Simulation summary

tetragonal CoNiMn2 (space group #123); r²SCAN; calculated VBM–CBM gap: 0.00 eV
Nb2VS6 (space group Cm); vdW-DF2; calculated VBM–CBM gap: 0.00 eV
TlFeSe2 (space group C2/m), (100) surface, 10.3 Å film; HISS (remark: not the ground state; doubtful); calculated VBM–CBM gap: 0.68 eV [measured: bulk TlFeSe2 (C2/m): band gap 0.68 eV (electrical conductivity vs temperature)]
Sn3SSe5 (space group P31m); B3PW91; calculated VBM–CBM gap: 1.86 eV [measured: Sn3SSe5 (alloy, P-3m1): optical gap 1.41 eV (300 K, piezoreflectance)]
monoclinic CoTeI (space group #12); HSE06; calculated VBM–CBM gap: 0.96 eV
triclinic Mg2Si2PAs3 (space group #1); HSE06; calculated VBM–CBM gap: 1.85 eV
(010) monoclinic Sc2Pt2Ga3Al surface (space group #8), 10.5 Å thick film; GGA-PBEsol; calculated VBM–CBM gap: 0.00 eV
LaAg4Al2, slab cut parallel to the (100) plane, slab thickness of about 10 Å, surface indexed in the ordered cell; HSEsol; calculated VBM–CBM gap: 0.00 eV